Calculated properties

Formula  Space group  Functional  Atomic volume [Å3/atom]  measured
Y3Cu2Ge4  C2/m, monoclinic  r²SCAN  19.7  -
Ti2FeCoIr2In2  P-4m2, tetragonal  r²SCAN  15.2  -
Na2PuSnS4  P2/m, monoclinic  r²SCAN  23.1  -
Hf9W4Se  P6_3/mmc, hexagonal  r²SCAN  20.3  -
Cu3(PO4)2  P21/c  r²SCAN  10.6  Cu3(PO4)2 (P-1): volume = 10.82 Å³/atom (diffraction)
Na3ZrF8  Cmcm, orthorhombic  r²SCAN  15.4  -
C16H20O2P2  P2_1/c, monoclinic  r2SCAN+rVV10  9.4  -
Ir2Pt  P-3m1, trigonal  r²SCAN  14.6  -
Ce2WN4  I4/mmm, tetragonal  r²SCAN  13.7  -
lutetium metaphosphate (LuP3O9)  Cc, monoclinic  r²SCAN  14.3  volume = 14.19 Å³/atom (293 K, diffraction)
VRhP  Pnma, orthorhombic  r²SCAN  13.3  -
Rb2CeTe3  C2/m, monoclinic  r2SCAN+rVV10  40.6  -
SrPt(PO4)2  C2/m  r²SCAN  12.7  -
Hf3ZrPt2  P4mm, tetragonal  r²SCAN  19.4  -
CsPbAsCl6  P312, trigonal  r2SCAN+rVV10  35.5  -
RbInSn2Cl6  C2/c, monoclinic  r2SCAN+rVV10  31.2  -
Pd8AgTe2  C2/m  r²SCAN  16.9  -
Y2Ni6B  Fm-3m, cubic  r²SCAN  13.1  -
Mn5Sn  Cmmm, orthorhombic  r²SCAN  16.1  -
BaPbHgCl6  P-31c, trigonal  r2SCAN+rVV10  31.9  -
Ba2MgPt2  Ibam  r²SCAN  30.0  -
NaCu2CoF6  P1, triclinic  r2SCAN+U  12.1  -
Rb4HI3  P2/c, monoclinic  r2SCAN+rVV10  44.2  -
PbZnO2  Pmn21  r2SCAN+rVV10  15.8  -